Calculated properties

DFT (LDA) gives a neutral nickel-site vacancy in a sheet of NiTeS (36-atom simulation cell) (remark: doubtful) an E$_{vac}$ − E$_{F}$ of 4.6 eV.

BEEF-vdW gives Ta$_{3}$V$_{3}$FeIr (R3) a formation energy of -0.2 eV/atom.

DFT-HSE06 predicts that a potassium dopant on a niobium site in A15 Nb$_{3}$Ge (Pm$\bar{3}$n) (1 out of 24) has a substitution energy E$_{sub}$ of 4.9 eV.

PBEsol+DMFT gives a (010) slab of Ca$_{2}$CoTeO$_{6}$ (P2$_{1}$/c) (11.2 Å slab) a long-time d-shell moment in the paramagnet (maximum over sites) of 3.686 μ_B and a largest instantaneous d-electron local moment of 3.724 μ_B.

SOGGA gives a neutral calcium-site vacancy in CaY$_{2}$ZrAs$_{4}$ (P2/m) (32-atom simulation cell) a density of electronic states g(E) within roughly 0.4 eV on either side of the Fermi level of 0.313 states/eV per atom.

DFT (LDA) predicts that a (10$\bar{1}$0) slab of ZrTi$_{5}$ (P$\bar{6}$2m) (8.9 Å slab) has an E$_{vac}$ − E$_{F}$ of 3.4 eV.

DFT-PBEsol gives a molybdenum dopant on a niobium site in NbPdCu$_{4}$ (F$\bar{4}$3m) (1 out of 4) a substitution energy E$_{sub}$ of 1.4 eV.

DFT-r2SCAN gives Co substituting for Pt in Sr2PtH4 (I4/mmm) (1 in 5) (remark: doubtful: differences from other cells or methods may come from unequal k-meshes, smearings or other settings) a maximum site-projected spin moment of 1.125 μ_B.

r2SCAN+rVV10 gives a neutral Zn-on-Cd antisite (site 1 of 2) in MgCd2Zn3Se6 (Cm) (36-atom cell, from the pure elements) (remark: doubtful: it includes the strain energy of another functional's geometry) a formation energy of -0.2 eV.

DFT (LDA) gives Mn$_{4}$VFeGe$_{2}$N$_{2}$ (I422) a maximum site-projected spin moment of 1.921 μ_B.

DFT-PBEsol predicts that Lu substituting for Sc in C15 ScIr2 (Fd-3m) (1 in 8) has a density of electronic states g(E) within roughly 0.4 eV on either side of the Fermi level of 0.781 states/eV per atom.

PET-OMAD-S (machine-learned potential) gives a hafnium dopant on a palladium site (site 1 of 3) in PdSe (P4$_{2}$/m) (1 out of 16) a substitution energy E$_{sub}$ of -2.4 eV.

DFT-HSE06 gives a neutral palladium-site vacancy in Pd$_{3}$Bi$_{2}$S$_{2}$ (I2$_{1}$3) (28-atom simulation cell) a density of electronic states g(E) within roughly 0.4 eV on either side of the Fermi level of 0.233 states/eV per atom.

r2SCAN+rVV10 predicts that a neutral iron-on-lanthanum antisite defect in SnFeLa$_2$O$_6$ (R$\bar{3}$, No. 148) (40-atom host supercell, chemical potentials taken from the elemental phases) (remark: not the ground state; doubtful: the run may have ended in a false, metastable or unconverged electronic or spin state) has a formation energy of 6.4 eV.

DD-PBE0 predicts that a neutral F vacancy in K2PdF4 (P4/mmm) (28-atom cell) has a calculated highest occupied to lowest unoccupied eigenvalue gap of 6.017 eV, a total magnetization of the cell of 1 μ_B and a maximum site-projected spin moment of 0.693 μ_B.

r2SCAN+SOC predicts that an antimony dopant on a niobium site in Zr$_{5}$NbCN$_{5}$ (P4/mmm) (1 out of 4) has a density of electronic states g(E) within roughly 0.4 eV on either side of the Fermi level of 0.278 states/eV per atom.

SOGGA11 gives an antimony dopant on a tin site in Nb$_{6}$FeSn$_{2}$ (P31m) (1 out of 6) a density of electronic states g(E) within roughly 0.4 eV on either side of the Fermi level of 0.782 states/eV per atom.

PET-OMAD-S (machine-learned potential) predicts that Sn$_{2}$PbP$_{2}$Se$_{6}$ (P$\bar{3}$) has a V/N of 27 Å³/atom.

DFT-HSE06 predicts that the (10-10) surface of ZrV2 (P63/mmc) (4.5 Å film) has a density of electronic states g(E) within roughly 0.2 eV on either side of the Fermi level of 0.835 states/eV per atom.

DFT-r2SCAN gives Pb$_{4}$MgSe$_{3}$S$_{2}$ (P1) a crystallographic density D$_{x}$ of 7.101 g/cm³, a nearest-neighbor distance averaged over all atoms of 2.766 Å, a lattice parameter along the a axis of 6.116 Å, a b of 7.292 Å, a cell length c of 7.297 Å and a mean S–neighbor distance (6 nearest neighbors) of 2.977 Å.

DFT-r2SCAN predicts that V5S8 (C2/m) has a maximum site-projected spin moment of 1.928 μ_B. Measurements on it find an ordered moment of 1.5 μB (for V, neutron diffraction).

DFT-PBEsol gives Ta4NbW (P4/mmm) a V/N of 17 Å³/atom.

DFT-r2SCAN gives Ca$_{3}$Au$_{3}$PSb$_{2}$ (P$\bar{6}$2m) a crystallographic density D$_{x}$ of 7.948 g/cm³, a nearest-neighbor distance averaged over all atoms of 2.828 Å, a lattice parameter along the a axis of 7.315 Å, a cell length c of 4.443 Å and a mean Au–neighbor distance (12 nearest neighbors) of 3.155 Å.

DFT-HSE06 gives a (100) slab of Hf$_{3}$Al$_{2}$ (P4$_{2}$/mnm) (7.5 Å slab) (remark: doubtful: it includes the strain energy of another functional's geometry) a specific surface energy of 2.1 J/m^2.